Formula	Symmetry	Case	experiment	Method	Result
Ac₂H₄S₂Sr	I4/mmm, #139	-	-	G0W0@r2SCAN	G₀W₀ onset energy for fast impact ionization by hot electrons 7.7 eV; one-shot GW band gap adopted for the impact-ionization rate calculation 2.90 eV; hole energy at the onset of rapid impact ionization from G₀W₀ 11.0 eV; G_0W_0 lifetime τe at E − E_CBM = 15 eV 0.65 fs
AgTiS2	P63/mmc	-	-	DFT-PBEsol	G 28 GPa; E 77 GPa
Ge₃Mn₁₆SbTe₈	Cm, #8	-	-	DFT-r2SCAN	computed bandgap 0.00 eV
TlBaPbBiAsF5	P3m1	-	-	DFT-HSE06	computed minimum direct band gap 1.03 eV
AgAsBa₄GeHg	P4/mmm, #123	-	-	r2SCAN+rVV10	bulk modulus 35 GPa
H₄Mg₃O	P3m1, #156	temperature: 300	-	Boltzmann equation in r2SCAN+rVV10	lattice thermal conductivity (κxx + κyy + κzz)/3 at 300 K (r2SCAN, BTE) 18.68 W/(m K); lowest directional κL at 300 K (r2SCAN, phonon BTE) 1.00 W/(m K); ratio of the largest to the smallest principal lattice thermal conductivity at 300 K in r2SCAN with van der Waals interactions 27.5; mode-averaged phonon linewidth normalized by frequency at 300 K in r2SCAN with van der Waals corrections 1.4 %; relative coherence contribution to the lattice thermal conductivity at 300 K (BTE, r2SCAN) 1.00 %
GaGeLiO₄	P4₁22, #91	-	-	DFT-HSE06	computed bandgap 4.80 eV
Bi4Te3S3	R3m	-	Bi2Te1.5S1.5 (alloy, R-3m): band gap 0.2 eV (ARPES at 10-80 K)	HSE06+D3	computed bandgap 0.56 eV
In₂O₇P₂	P2₁/c, #14	-	-	derived from HSE06, and from the Bethe-Salpeter equation (on r2SCAN's bands, from G0W0's gap), with any spin-orbit correction	first bright exciton energy with spin-orbit correction 5.60 eV
Pt₅SbSe₃(0 0 1) surface	Pc, #7	-	-	DFT-r2SCAN	surface energy σ 0.69 J/m^2
AgCl (silver chloride)	P6₃/mmc, #194	-	AgCl (Fm-3m): volume 21.33 Å³/atom (diffraction)	DFT-r2SCAN	average volume per atom 21.4 Å³ per atom
TaSi₂ (tantalum disilicide)	Fddd, #70	-	TaSi2 (P6422): bulk modulus 192.5 GPa (295 K, resonant ultrasound spectroscopy)	DFT-r2SCAN	bulk modulus 175 GPa
B₃CaLuO₇	Cmm2, #35	-	-	DFT-r2SCAN	computed bandgap 6.44 eV
BaSrGa3	Cmcm	-	-	DFT-r2SCAN	G 18 GPa; E 45 GPa
Ge₃Te₄	R-3m, #166	spin-orbit: if heavy	-	Eliashberg theory (on r2SCAN's linear response, with PBEsol's spin-orbit correction)	isotropic Eliashberg Tc (r2SCAN, SOC-corrected where applicable) 5.2 K; r2SCAN superconducting critical temperature from the anisotropic Eliashberg equations with any spin–orbit coupling (SOC) correction applied 5.6 K; total EPC strength 1.01; electron-phonon-coupling-weighted log-average phonon energy 7.6 meV; r2SCAN electronic specific heat coefficient γ, including any spin-orbit correction 21.74 mJ/(mol K²); intrinsic London penetration depth from r²SCAN, with any correction for spin-orbit coupling 73 nm
Bi₃Fe₂GaO₉	Cc, #9	-	-	r2SCAN+U	maximum local moment m_max 3.91 μ_B; energy of the lowest non-ferromagnetic order relative to the ferromagnetic state -149.5 meV per magnetic atom
NbW₃(1 0 3) surface	Immm, #71	-	-	DFT-r2SCAN	surface energy σ 3.57 J/m^2
CdS (cadmium sulfide)	R3m, #160	(01-12) facet	-	DFT-r2SCAN	surface energy σ 0.59 J/m^2
C₄MgSc₂	P2/m, #10	-	-	DFT-r2SCAN	average volume per atom 12.2 Å³ per atom
BiIn3Te2	P-3m1	-	-	r2SCAN+rVV10	magnetization M 0.00 μ_B/atom
HgAs4	P41212	-	-	DFT-r2SCAN	magnetization M 0.00 μ_B/atom
As₄CaGd₂Th(0 0 1) surface	I4/mmm, #139	-	-	DFT-r2SCAN	surface energy σ 0.71 J/m^2
O₂P	R3m, #160	-	-	DFT-r2SCAN	bulk modulus 46 GPa
YAgO2	P2/c	wavelength: 193	-	HSE06 with independent particles	optical absorption coefficient at 193 nm (HSE06 bands) 57.71 per μm; ε∞ (HSE06-IPA) 4.18; HSE06 Abbe number 20.3